Simulation summary

Compound  Space group  Case  Method  Remark  Result  expt.
ordered W₀.₅Mo₀.₅SSe  Cm  2D form, 1 layer  HSE06@PBE  -  theoretical E_gap 2.05 eV  W0.5Mo0.5SSe (alloy, P63/mmc): optical gap 1.74 eV (nanostructure, UV-Vis absorbance)
Si6GeC5  P31m  neutral Si-on-C antisite (site 2 of 2), 36-atom cell  DFT-PBE  -  theoretical largest energy gap near the Fermi level 1.295 eV; theoretical electronic gap between occupied and empty levels 1.295 eV  -
Al3PSbAs  Cm  -  PET-OMAD-S (machine-learned potential)  -  bulk elastic modulus 65 GPa  -
TiMo2  Fmmm  (001) surface, 19.7 Å film  DFT (LDA)  doubtful: it includes the strain energy of another functional's geometry  surface energy 3.12 J m-2  -
TiIrO3  R3c  -  MACE-MPA-0 (machine-learned potential)  -  elastic constant C44 61.66 GPa; ω_max(Γ) of the simulation cell 535.2 cm^-1  -
Ca3AsPO8  R3m  -  DFT-PBEsol  -  mass per unit volume 3.778 g cm⁻³; nearest-neighbor distance averaged over all atoms 1.776 Å; a 5.370 Å; c-axis lattice parameter 18.70 Å; average distance from P to its 4 nearest neighbors 1.557 Å; average distance from As to its 4 nearest neighbors 1.696 Å  -
eta-AuSn₄  Ccce  (001)-oriented surface, 9.8 Å film  r2SCAN+rVV10  doubtful: it includes the strain energy of another functional's geometry  surface energy 0.65 J m-2  -
Sn₃S₂Se₃Te  Cm  2D form, 2 layers  PBE+D3(BJ)  doubtful  work function Φ 5.29 eV  -
MgGeO₃ (magnesium metagermanate)  C2/m  -  rigid-ion Morse (force field)  -  bulk elastic modulus 124 GPa  MgGeO3 (ilmenite, R-3): bulk modulus 195 GPa (diamond-anvil powder XRD)
BAs (boron monoarsenide)  P6₃/mmc  2D form, 1 layer  HSE03  -  theoretical E_gap 1.07 eV  bulk BAs (cubic (zinc blende), F-43m): band gap 1.82 eV (single crystal, 300 K, UV-visible absorption)
Sn₉Se₁₇Cl  R3m  -  r2SCAN+D3(BJ)  -  theoretical largest energy gap near the Fermi level 1.001 eV; theoretical electronic gap between occupied and empty levels 0.000 eV  -
NbMn  -  thin film exposing the (010) face, about 11 Å thick ({110} on the underlying cubic axes), with Cr for the outermost Mn  DFT-PBE  -  work function Φ 4.55 eV  -
monoclinic hafnium dioxide  -  -  HSE06@PBE  -  theoretical largest energy gap near the Fermi level 5.862 eV; theoretical electronic gap between occupied and empty levels 5.862 eV  band gap 5.7 eV (monoclinic)
NaCrSe₂  R3̄m  Pt substituting for Cr (Pt_Cr), 25% Pt  RPBE  doubtful: the moment doesn't fit the electron count, so bands are partly filled on this k-mesh  theoretical largest energy gap near the Fermi level 0.274 eV; theoretical electronic gap between occupied and empty levels 0.000 eV  -
Ti₂CN  R3̄m  neutral vacant Ti site (Va_Ti) (next to 3 C and 3 N), 32-atom cell  AM05  -  density of states within about 0.4 eV of the Fermi energy 0.262 states/eV per atom  -
ordered Hf₀.₇₅Zr₀.₂₅O₂  Pmm2  neutral vacant O site (Va_O) (site 5 of 6), 24-atom cell, from the pure elements  rSCAN  doubtful: it includes the strain energy of another functional's geometry  ΔE_f 6.47 eV  -
HgSnSe₃  P3m1  2D form, 1 layer  PET-OMat-S (machine-learned potential)  doubtful: it includes the strain energy of another functional's geometry  E_f -0.14 eV atom⁻¹  -
NiPdSi  F4̄3m  (110)-oriented surface, 7.8 Å film  DFT-PBEsol  -  work function Φ 4.87 eV  -
Ga₃AsBi₂  Cm  neutral vacant Ga site (Va_Ga) (next to 2 As and 2 Bi), 30-atom cell, from the pure elements  DFT-PBE  doubtful: it includes the strain energy of another functional's geometry  ΔE_f 1.07 eV  -
ordered MgSi₀.₅Ge₀.₅O₃  R3  -  DFT-PBEsol  -  m_h* (harmonic average over directions) 2.120 m_e  -
Ru₂NiCu  R3̄m  -  DFT-PBE  -  density of states within about 0.2 eV of the Fermi energy 1.246 states/eV per atom; mean Fermi velocity ⟨v_F⟩ 3.244 10⁵ m/s  -
TaSn₂S₅Se  -  neutral vacant Sn site (Va_Sn) in a sheet, 36-atom cell  DFT-PBEsol  -  thickness between the outermost atoms 3.344 Å; average outward displacement of the defect's nearest neighbors 0.168 Å; maximum displacement of a host atom from its unrelaxed position 0.515 Å  -
ordered Sn₀.₅Ge₀.₅O₂  I4₁/a  (001)-oriented surface, 8.0 Å film  DFT-r2SCAN  -  surface energy 0.82 J m-2  -
KZnAs  P6₃/mmc  neutral vacant As site (Va_As), 24-atom cell  DFT-PBEsol  -  average outward displacement of the defect's nearest neighbors -0.066 Å; maximum displacement of a host atom from its unrelaxed position 0.066 Å  -
Ti₂Cr₆CN₃  C2  -  DFT-PBE  -  average volume per atom 10.5 Å^3/atom  -
BiSb (bismuth antimonide)  P2/m  (001)-oriented surface, 19.2 Å film  PBE+D3(BJ)  doubtful: it includes the strain energy of another functional's geometry  surface energy 0.53 J m-2  -
bixbyite gadolinium(III) oxide  -  neutral interstitial O (Oᵢ), 40-atom cell, Gd-rich  DFT-r2SCAN  doubtful: it includes the strain energy of another functional's geometry  ΔE_f 7.42 eV  -
c-elemental silicon  -  neutral Si vacancy (Va_Si), 32-atom cell, from the pure elements  PET-OMat-S (machine-learned potential)  -  ΔE_f 3.70 eV  Si (Fd-3m): vacancy formation energy 3.6 eV (EPR)
PtNiSi₂  Pmn2₁  (010)-oriented surface, 16.2 Å film  DFT-PBE  -  surface energy 1.74 J m-2  -
LaPt2Si2  I4/mmm  -  BLYP  -  density of states within about 0.4 eV of the Fermi energy 0.589 states/eV per atom  -
MnCoFe₄O₈  F4̄3m  -  LDA (VWN)  -  density of states within about 0.4 eV of the Fermi energy 0.912 states/eV per atom; spin polarization near the Fermi level -80.82 %; maximum atom-resolved spin moment 3.719 Bohr magnetons  -
AuAg  Pmmn  (010)-oriented surface, 10.1 Å film  revPBE  -  work function Φ 4.38 eV  -